ordered Hg$_{0.5}$Zn$_{0.5}$Te(11$\bar{2}$0) surface (space group P3m1), film 4.4 angstroms in thickness by RPBE+D3(BJ) (remark: doubtful: it includes the strain energy of another functional's geometry) → surface energy 0.49 J/m²
orthorhombic MgSiN$_2$(010) surface (space group Pna2$_1$), film 6.5 angstroms in thickness by HSE06@PBE → computed smallest direct gap 4.245 eV; vs measured: MgSiN2 (Pna21): smallest direct gap = 6.35 eV (film, optical transmittance)